DFT results

Within r²SCAN, AlMn₃Ni₂ [P4/mmm, tetragonal] (remark: the magnetic order is undecided) is found to have a largest site-resolved magnetic moment of 3.84 μB, a volume magnetization μ0M of 1.94 T, a magnitude of the spin polarisation of the Fermi-level density of states of 43 % and a lowest energy among non-FM spin configurations, referenced to FM of 4 meV per magnetic atom.
RuOsP8 [P21] was studied in r²SCAN, where its mass density equals 5.68 g/cm³, its ΔE vs. competing phases equals 7 meV atom⁻¹ and its crystal binding energy relative to isolated atoms equals 4.64 eV atom⁻¹.
MgRb₂S₄Si [C2, monoclinic] was studied in r²SCAN+rVV10, where its mass density equals 2.61 g/cm³, its ΔE vs. competing phases equals 31 meV atom⁻¹ and its crystal binding energy relative to isolated atoms equals 3.96 eV atom⁻¹.
Within r²SCAN+rVV10, CuFe₂NaSe₄ [I4̄, tetragonal] is found to have a volume per atom of 23.1 Å³/atom.
Within r²SCAN, F₃KPb [P2₁3, cubic] is found to have a mass density of 4.85 g/cm³ and a crystal binding energy relative to isolated atoms of 3.93 eV atom⁻¹.
Within r²SCAN+rVV10, MoO3 [Pm] is found to have a formation energy of -2.05 eV atom⁻¹. Experimentally, MoO3 (MoO3 type, Pnma) has a formation enthalpy of -745.6 kJ/mol (298 K).
ZrO2 [P42/nmc] was studied in r²SCAN, where its formation energy equals -3.71 eV atom⁻¹. Experimentally, ZrO2 (phase not stated) has a formation enthalpy of -1100 kJ/mol (293 K).
TaMnGe [Pnma] was studied in r²SCAN with spin-orbit coupling, self-consistent, where its self-consistent r2SCAN magnetocrystalline anisotropy constant K equals 1.46 MJ/m³ and its magnetocrystalline anisotropy energy (MAE) per magnetic atom from self-consistent r²SCAN calculations equals 0.403 meV.
Within GGA-PBE, Tm2Ag5In [R-3m] (no spin) is found to have a volume per atom of 20.6 Å³/atom.
MoNi [P2₁/m, monoclinic] (nonmagnetic calculation) was studied in r²SCAN, where its formation energy equals 0.01 eV atom⁻¹.
AuNa₂S₄Sb [I4̄2m, tetragonal] was studied in r²SCAN, where its volume per atom equals 26.3 Å³/atom.
Within r²SCAN+U, NbO₅V₄ [C2/m, monoclinic] is found to have a volume per atom of 10.4 Å³/atom.
AgGeLi₂O₄ [P4/nmm, tetragonal] was studied in r²SCAN, where its formation energy equals -1.48 eV atom⁻¹.
Within r²SCAN, Y2Pt3Ge5 [Ibam] is found to have a formation energy of -0.82 eV atom⁻¹.
α-Fe2O3 [R-3c] (transition: Néel) was studied in r²SCAN+U+rVV10 fit to orders, Monte Carlo, where its Néel temperature from energy mapping equals 798 K. In the lab, it shows a Néel temperature of 960 K (α, canted antiferromagnet).
Li3V2O5 [P-1] was studied in r²SCAN+U (remark: the magnetic order is undecided), where its largest site-resolved magnetic moment equals 1.44 μB, its volume magnetization μ0M equals 0.14 T and its lowest energy among non-FM spin configurations, referenced to FM equals -6 meV per magnetic atom.
Ba3(BO3)P [R3m] was studied in r²SCAN+rVV10, where its volume per atom equals 22.2 Å³/atom. Experimentally, Ba3(BO3)P (P63/mmc) has a volume of 22.13 Å³/atom (diffraction).
Fe₃Mn₃Si₂ [Im3̄m, cubic] was studied in GGA-PBE, where its volume per atom equals 11.5 Å³/atom.
Z-phase CrNNb (nonmagnetic calculation) was studied in r²SCAN, where its mass density equals 7.92 g/cm³, its crystal binding energy relative to isolated atoms equals 5.71 eV atom⁻¹ and its density of states at the Fermi energy equals 0.368 per eV per atom.
B₆Ni₂O₁₁ [C2, monoclinic] was studied in r²SCAN+U, where its formation energy equals -2.33 eV atom⁻¹.
Ag3SO4 [Fm-3m] was studied in TASK, where its calculated offset of the lowest direct gap above the band gap from the TASK meta-GGA equals 0.01 eV.
Within r²SCAN, LaPt₂Sn₂ [P6₃/mmc, hexagonal] is found to have a net spin moment of 0.00 μ_B/atom.
Within optB86b-vdW, Br₂Pd [C2/m, monoclinic] is found to have a net spin moment of 0.00 μ_B/atom.
Within HSE, MgO₆Ti₂Zn [R3, rhombohedral] is found to have a calculated direct gap Eg^dir of 5.11 eV, a mass density of 4.56 g/cm³ and a ΔE vs. competing phases of 12 meV atom⁻¹.
Within r²SCAN+rVV10, AgLu₅Se₈ [P1̄, triclinic] is found to have a formation energy of -1.85 eV atom⁻¹.
Mo₆O₂₇Os₂Rb₂ [P1̄, triclinic] was studied in r²SCAN+U, where its ΔE vs. competing phases equals 17 meV atom⁻¹.
Within r²SCAN, CsI₄LiMg [I4̄, tetragonal] is found to have a net spin moment of 0.00 μ_B/atom.
Within r²SCAN+U, CoF₆FeLi [P4₂nm, tetragonal] (remark: the magnetic order is undecided) is found to have a net spin moment of 0.00 μ_B/atom.
CuZr6N3 [P-31m] was studied in rev-vdW-DF2, where its net spin moment equals 0.00 μ_B/atom.
Within r²SCAN, UOs [I213] is found to have a formation energy of -0.11 eV atom⁻¹.
FeH₆Mg₂ [Fm3̄m, cubic] was studied in GGA-PBE, where its calculated electronic band gap equals 1.88 eV.
Ba₂F₂Fe₂OSe₂ [I4/mmm, tetragonal] (double counting: following, kelvin: 600) was studied in PBEsol+DMFT at 600 K, paramagnetic, where its paramagnetic DMFT band gap equals 2.2 eV, its largest long-lived local moment along one axis in paramagnetic DMFT equals 3.8 μB and its largest equal-time local moment ⟨m_z²⟩^(1/2) from dynamical mean-field theory (DMFT) equals 3.84 μB.